{"formula": "MnFe2Al3", "sg": "Cmmm", "xc": "HSE06", "V/N [Å3/atom]": 13.9}
{"formula": "rhombohedral ordered In₀.₆Al₀.₄P₀.₈Sb₀.₂", "sg": "R3m", "xc": "GFN1-xTB (tight binding)", "V/N [Å3/atom]": 24.5}
{"formula": "tetragonal BaPtSn₃", "sg": "I4mm", "xc": "r²SCAN", "V/N [Å3/atom]": 27.1}
{"formula": "monoclinic Pb₂HgSn₃S₆", "sg": "C2/m", "xc": "PBEsol", "V/N [Å3/atom]": 24.3}
{"formula": "tetragonal Al₂B₃N₅", "sg": "I4̄m2", "case": "P = 2 GPa", "xc": "r2SCAN+D3(BJ)", "V/N [Å3/atom]": 7.4}
{"formula": "Pd3CuZn2", "sg": "P4/mmm", "xc": "HSE12s", "V/N [Å3/atom]": 13.9}
{"formula": "bcc rhodium metal", "xc": "LDA", "V/N [Å3/atom]": 13.6, "experimental value": "Rh (Fm-3m): volume = 13.75 Å³/atom (diffraction)"}
{"formula": "monoclinic ordered AgGe₂Sb₂.₅As₀.₅", "sg": "Cm", "xc": "r2SCAN+SOC", "V/N [Å3/atom]": 28.9}